First-principles data

When HfCl4 (P2/c, #13) is calculated with PET-OMAD-S+D3(BJ) (machine-learned potential), the average volume per atom is 25 Å^3/atom. In experiments on it, the volume is 27.35 Å³/atom (diffraction). We ran RPBE on TiSrLiH6 (F-43m, #216) (remark: doubtful: it includes the strain energy of another functional's geometry) and found that its heat of formation is -0.2 eV atom⁻¹. We ran DFT (r2SCAN) on TiBaO2S (P4/mmm, #123) (on the lattice of PbTiO2S) and found that its mean nearest-neighbor separation is 2.237 Å and its mean bond length between the Ba site and its 4 nearest neighbours is 2.791 Å. When Ni2MnFe4 (R-3m, #166) is calculated with PET-OMat-S (machine-learned potential), the heat of formation is 0.1 eV atom⁻¹. We ran PBE0 on Ga3AlAs4 (P3m1) (+3.6% uniaxial strain along [0001], other dimensions held) and found that its calculated direct gap E_g,dir is 1.689 eV. As measured, Ga0.75Al0.25As (alloy, F-43m) has a band gap of 1.81 eV (film, 300 K, direct, reflectivity). When SnSiO4 (Cmmm) is calculated with vdW-DF-cx, the average volume per atom is 10 Å^3/atom. When Ni2FeMn (Pmmm, #47) is calculated with DFT (PBE), the electronic density of states near the Fermi level (within about 0.4 eV) is 0.827 states/eV per atom and the highest spin magnetic moment among all atomic sites is 3.271 μB. We ran SevenNet-0 (machine-learned potential) on Li2MnV3O8 (R3m) and found that its softest optical mode frequency at q = 0 (negative if unstable) is -175.4 cm^-1. When SnOS (P3m1) is calculated with DFT (r2SCAN), the calculated direct gap E_g,dir is 0.583 eV. When Li2PdIn (F-43m) is calculated with DFT (PBEsol), the crystal density is 6.227 g/cm3, the mean nearest-neighbor separation is 2.731 Å, the cell length a is 6.306 Å and the mean bond length between the In site and its 8 nearest neighbours is 2.731 Å. When L12 FeNi3 (Pm-3m, #221) is calculated with DFT (r2SCAN), the electronic density of states near the Fermi level (within about 0.2 eV) is 0.598 states/eV per atom, the mean Fermi velocity ⟨v_F⟩ is 3.808 10⁵ m/s, the spin polarization around the Fermi energy is -56.47 % and the highest spin magnetic moment among all atomic sites is 3.167 μB. When it is measured, the ordered moment is 2.99 μB (Cu3Au type, for Fe, ordered state). When Sr2ZrRuO6 (I4/m) (+2.4% biaxial strain in the (001) plane) is calculated with MACE-MPA-0 (machine-learned potential), the strain energy E_s is 12.20 meV per atom and the mean biaxial stress (tension positive) is 5.926 GPa. When Zn2CdMg3O6 (Cm, #8) (+1.5% uniaxial strain along [010]) is calculated with DFT (PBEsol), the cell length a is 17.21 Å, the cell length b is 3.357 Å, the length of lattice vector c is 5.220 Å, the crystal density is 4.537 g/cm3, the mean nearest-neighbor separation is 1.986 Å and the d_min(Zn–first shell) is 1.965 Å. We ran DFT (PBE) on HfTiN2 (C2/m) (+1.6% biaxial strain in the (001) plane) and found that its average volume per atom is 11 Å^3/atom. We ran revPBE on SiO2 (I41/amd) (+1.5% biaxial strain in the (100) plane) and found that its average volume per atom is 9 Å^3/atom. Experimentally, unstrained SiO2 (P3221) has a volume of 12.54 Å³/atom (diffraction). When K3W4S12 (Im-3m) (at 8 GPa) is calculated with DFT (r2SCAN), the average volume per atom is 21 Å^3/atom. When ordered InSb0.5As0.5 (Ima2, #46) is calculated with DFT (PBEsol), the average volume per atom is 31 Å^3/atom. We ran DFT-LDA on PbAs2S4 (Pnma, #62) (-0.75% biaxial strain in the (010) plane) and found that its calculated direct gap E_g,dir is 0.814 eV. We ran DFT (r2SCAN) on ordered NbAs0.75P0.25 (Cm, #8) and found that its electronic density of states near the Fermi level (within about 0.4 eV) is 0.240 states/eV per atom. We ran HSE06@PBE on GaBPSb (P3m1) (+1.6% biaxial strain in the (10-10) plane, other dimensions held) and found that its calculated E_gap is 1.1 eV. When GaAlAsSb (R3m) is calculated with PW91 (remark: doubtful: the gap is so narrow that the bands may be inverted), the directionally averaged hole effective mass (harmonic mean) is 0.084 m₀. When TaYBr7Cl (P1, #1) (+2.4% biaxial strain in the (100) plane) is calculated with DFT-LDA, the average volume per atom is 28 Å^3/atom. When In2Te3 (R-3m, #166) is calculated with PBE+D3, the electronic density of states near the Fermi level (within about 0.2 eV) is 0.273 states/eV per atom. When CaHfV2O8 (I-4m2) is calculated with PBE+U, the net magnetization is 0.0 μ_B/atom. We ran PBEsol+U on Al7Au3Gd (R-3c, #167) and found that its electronic density of states near the Fermi level (within about 0.4 eV) is 0.197 states/eV per atom, its spin polarization around the Fermi energy is -4.13 % and its highest spin magnetic moment among all atomic sites is 6.923 μB. When Sc2YN3 (P-3m1, #164) (+2% uniaxial strain along [0001], other dimensions held) is calculated with DFT (r2SCAN) (remark: without LO-TO splitting), the highest Γ-point phonon frequency is 621 cm^-1. We ran DFT (r2SCAN) on a freestanding sheet of ordered Hf0.5Ti0.5Se2 (+4% uniaxial strain along a shortest lattice vector) and found that its electron affinity is 5.4 eV. When ZrHf5N6 (P-6m2, #187) is calculated with DFT (PBE), the heat of formation is -1.7 eV atom⁻¹. We ran PBE+D3(BJ) on ordered WVS2.5Te1.5 (Cm, #8) (-1.2% biaxial strain in the (100) plane) and found that its average volume per atom is 19 Å^3/atom. When LiCsSO (P3m1, #156) is calculated with DFT (PBE), the directionally averaged hole effective mass (harmonic mean) is 5.475 m₀. We ran DFT (PBEsol) on HfCe3O8 (C2/m, #12) and found that its average volume per atom is 12 Å^3/atom. We ran mBJ on ordered AlP0.6As0.4 (I-4m2, #119) and found that its directionally averaged hole effective mass (harmonic mean) is 0.406 m₀.